B2 TiRu [Pm-3m] was studied in DFT-PBE, where its elastic constant C44 equals 86.90 GPa, its Poisson's ratio (Hill average) equals 0.284, its longitudinal speed of sound in a polycrystal equals 6.519 km/s, its transverse speed of sound in a polycrystal equals 3.578 km/s and its elastic Debye temperature equals 485.6 K.
Within MACE-MPA-0 (machine-learned potential), CuZn5O6 [P31m, no. 157] is found to have an elastic constant C44 of 29.29 GPa, a Poisson's ratio (Hill average) of 0.382, a longitudinal speed of sound in a polycrystal of 5.571 km/s, a transverse speed of sound in a polycrystal of 2.437 km/s and an elastic Debye temperature of 354.3 K.
Co4NiSi10 [R-3m, no. 166] was studied in SevenNet-0 (machine-learned potential), where its elastic constant C44 equals 11.55 GPa, its Poisson's ratio (Hill average) equals 0.454, its longitudinal speed of sound in a polycrystal equals 5.929 km/s, its transverse speed of sound in a polycrystal equals 1.717 km/s and its elastic Debye temperature equals 248.1 K.
Within PET-OMAD-S (machine-learned potential), Hf2VCN2 [P3m1, no. 156] is found to have an elastic constant C44 of 187.3 GPa, a Poisson's ratio (Hill average) of 0.238, a longitudinal speed of sound in a polycrystal of 6.277 km/s, a transverse speed of sound in a polycrystal of 3.680 km/s and an elastic Debye temperature of 552.2 K.
HfFeCo3Ni3 [P4mm, no. 99] was studied in PET-OMat-S (machine-learned potential), where its elastic constant C44 equals 114.4 GPa, its Poisson's ratio (Hill average) equals 0.302, its longitudinal speed of sound in a polycrystal equals 5.226 km/s, its transverse speed of sound in a polycrystal equals 2.784 km/s and its elastic Debye temperature equals 405.1 K.
SnSi6C7 [R3m, no. 160] was studied in SevenNet-0+D3(BJ) (machine-learned potential), where its elastic constant C44 equals 94.60 GPa, its Poisson's ratio (Hill average) equals 0.270, its Vickers hardness (empirical estimate) equals 15.88 GPa, its longitudinal speed of sound in a polycrystal equals 9.162 km/s, its transverse speed of sound in a polycrystal equals 5.141 km/s and its elastic Debye temperature equals 764.3 K.
Pt was studied in DFT-PBE, where its elastic constant C44 equals 82.97 GPa, its Poisson's ratio (Hill average) equals 0.385, its longitudinal speed of sound in a polycrystal equals 4.038 km/s, its transverse speed of sound in a polycrystal equals 1.750 km/s and its elastic Debye temperature equals 235.6 K. As measured, it has a C44 of 76.5 GPa (fcc), a Poisson's ratio of 0.39 (298 K), a longitudinal speed of sound of 3.96 km/s (298 K), a transverse speed of sound of 1.7 km/s and a Debye temperature of 240 K (calorimetric, low-temperature limit).
Cu2BiSb [P-6m2, no. 187] was studied in PET-OMAD-S (machine-learned potential), where its elastic constant C44 equals 36.39 GPa, its Poisson's ratio (Hill average) equals 0.326, its longitudinal speed of sound in a polycrystal equals 3.573 km/s, its transverse speed of sound in a polycrystal equals 1.817 km/s and its elastic Debye temperature equals 224.2 K.
SnC [Fm-3m] was studied in DFT (LDA), where its elastic constant C44 equals 128.1 GPa, its Poisson's ratio (Hill average) equals 0.218, its longitudinal speed of sound in a polycrystal equals 5.948 km/s, its transverse speed of sound in a polycrystal equals 3.570 km/s and its elastic Debye temperature equals 500.6 K.
Within SevenNet-l3i5 (machine-learned potential), BaSrTiSnO6 [I-4, no. 82] is found to have an elastic constant C44 of 75.13 GPa, a Poisson's ratio (Hill average) of 0.274, a longitudinal speed of sound in a polycrystal of 6.557 km/s, a transverse speed of sound in a polycrystal of 3.659 km/s and an elastic Debye temperature of 509.7 K.
Within PET-OMat-S (machine-learned potential), TiMoGe [P-62m, no. 189] is found to have an elastic constant C44 of 73.79 GPa, a Poisson's ratio (Hill average) of 0.333, a longitudinal speed of sound in a polycrystal of 5.799 km/s, a transverse speed of sound in a polycrystal of 2.900 km/s and an elastic Debye temperature of 385.1 K.
Within PET-OMat-S (machine-learned potential), IrPtCu [P3m1, no. 156] is found to have an elastic constant C44 of 76.85 GPa, a Poisson's ratio (Hill average) of 0.319, a longitudinal speed of sound in a polycrystal of 4.526 km/s, a transverse speed of sound in a polycrystal of 2.335 km/s and an elastic Debye temperature of 321.9 K.
body-centered cubic V was studied in DFT-PBEsol, where its elastic constant C44 equals 20.53 GPa, its melting point equals 2227 K, its Poisson's ratio (Hill average) equals 0.416, its longitudinal speed of sound in a polycrystal equals 6.123 km/s, its transverse speed of sound in a polycrystal equals 2.320 km/s and its elastic Debye temperature equals 333.6 K. In experiments on it, the C44 is 43.36 GPa (298 K, ultrasonic pulse superposition), the melting point is 1900 °C (bcc), the Poisson's ratio is 0.36 (bcc), the longitudinal speed of sound is 6 km/s (polycrystal, 293 K), the transverse speed of sound is 2774 m/s (293 K) and the Debye temperature is 383 K (A2).
Within EAM (force field), FePtCo6 [P4/mmm, no. 123] is found to have an elastic constant C44 of 99.42 GPa.
Sn2SeTe [R-3m] was studied in DFT (LDA), where its elastic constant C44 equals 53.23 GPa, its Poisson's ratio (Hill average) equals 0.251, its longitudinal speed of sound in a polycrystal equals 3.908 km/s, its transverse speed of sound in a polycrystal equals 2.255 km/s and its elastic Debye temperature equals 244.2 K.
Within EAM (force field), Fe9Pt2Co [P4/mmm, no. 123] is found to have an elastic constant C44 of 128.8 GPa, a Poisson's ratio (Hill average) of 0.324, a longitudinal speed of sound in a polycrystal of 5.427 km/s, a transverse speed of sound in a polycrystal of 2.771 km/s and an elastic Debye temperature of 409.1 K.
InBNP [R3m] was studied in SevenNet-l3i5+D3(BJ) (machine-learned potential), where its elastic constant C44 equals 18.41 GPa.
CrTiCN [P4/mmm, no. 123] was studied in PET-OMat-S (machine-learned potential) (remark: not the ground state), where its elastic constant C44 equals 111.5 GPa, its Poisson's ratio (Hill average) equals 0.241, its longitudinal speed of sound in a polycrystal equals 8.320 km/s, its transverse speed of sound in a polycrystal equals 4.861 km/s and its elastic Debye temperature equals 757.4 K.
Cs4BiTaH12 [P-3m1, no. 164] was studied in PET-MAD-S 1.6+D3(BJ) (machine-learned potential), where its elastic constant C44 equals 12.75 GPa.
Within DFT-PBEsol, hexagonal diamond Sn [P63/mmc, no. 194] is found to have an elastic constant C44 of 18.61 GPa.
Within PET-MAD-S 1.6 (machine-learned potential), LiBaBi [P-6m2, no. 187] is found to have an elastic constant C44 of 16.00 GPa, a Poisson's ratio (Hill average) of 0.186, a longitudinal speed of sound in a polycrystal of 2.952 km/s, a transverse speed of sound in a polycrystal of 1.833 km/s and an elastic Debye temperature of 186.0 K.
Within DFT-PBE, Cu [Fm-3m] is found to have an elastic constant C44 of 77.91 GPa, a Poisson's ratio (Hill average) of 0.338, a longitudinal speed of sound in a polycrystal of 4.830 km/s, a transverse speed of sound in a polycrystal of 2.390 km/s and an elastic Debye temperature of 348.6 K. In experiments on Cu (Fm-3m), the C44 is 75.3 GPa, the Poisson's ratio is 0.34 (polycrystal, 295 K), the longitudinal speed of sound is 5.01 km/s (298 K), the transverse speed of sound is 2.27 km/s (approximate) and the Debye temperature is 344 K (fcc, 0 K, from elastic constants).
Within PET-OMat-S (machine-learned potential), Co2OS [R3m, no. 160] (remark: doubtful: it relaxed to a cell whose proportions differ from the given one's by over 8%) is found to have an elastic constant C44 of 57.05 GPa, a Poisson's ratio (Hill average) of 0.327, a longitudinal speed of sound in a polycrystal of 5.694 km/s, a transverse speed of sound in a polycrystal of 2.886 km/s and an elastic Debye temperature of 412.7 K.
Within PET-OMat-S (machine-learned potential), AuYTe2 [P3m1, no. 156] (remark: doubtful: it relaxed to a cell whose proportions differ from the given one's by over 8%) is found to have an elastic constant C44 of 2.96 GPa, a Poisson's ratio (Hill average) of 0.335, a longitudinal speed of sound in a polycrystal of 1.996 km/s, a transverse speed of sound in a polycrystal of 0.994 km/s and an elastic Debye temperature of 101.3 K.
Within PET-MAD-S 1.6+D3(BJ) (machine-learned potential), 1T-SnSe2 [P-3m1] is found to have an elastic constant C44 of 9.77 GPa and a Poisson's ratio (Hill average) of 0.279.
Mo2RhNiAl4 [R-3m, no. 166] was studied in MACE-MPA-0 (machine-learned potential), where its elastic constant C44 equals 32.98 GPa, its Poisson's ratio (Hill average) equals 0.364, its longitudinal speed of sound in a polycrystal equals 5.967 km/s, its transverse speed of sound in a polycrystal equals 2.760 km/s and its elastic Debye temperature equals 385.6 K.
Ga6Sb5As [P3m1, no. 156] was studied in MACE-MPA-0 (machine-learned potential), where its elastic constant C44 equals 22.31 GPa.
HgS [P63mc, no. 186] was studied in DFT-r2SCAN (remark: doubtful), where its elastic constant C44 equals 11.29 GPa, its Poisson's ratio (Hill average) equals 0.395, its longitudinal speed of sound in a polycrystal equals 3.201 km/s, its transverse speed of sound in a polycrystal equals 1.334 km/s and its elastic Debye temperature equals 151.6 K. Measurements on HgS (cinnabar, P3121) find a longitudinal speed of sound of 2.4 km/s and a transverse speed of sound of 1.27 km/s. Measurements on HgS (phase not stated) find a Debye temperature of 152 K (calorimetric, extrapolated to 0 K).
Within PET-MAD-S 1.6 (machine-learned potential), YAlN2 [P-4m2, no. 115] is found to have an elastic constant C44 of 55.97 GPa, a Poisson's ratio (Hill average) of 0.369, a longitudinal speed of sound in a polycrystal of 6.862 km/s, a transverse speed of sound in a polycrystal of 3.123 km/s and an elastic Debye temperature of 435.0 K.
Lu3NTe3 [P-62m, no. 189] was studied in PET-OMat-S (machine-learned potential), where its elastic constant C44 equals 5.64 GPa.
FeZn5Te6 [P3m1, no. 156] was studied in PET-OMat-S (machine-learned potential), where its elastic constant C44 equals 14.88 GPa.
Within PET-OMat-S (machine-learned potential), Ga5AlP5Sb [P3m1] is found to have an elastic constant C44 of 35.83 GPa.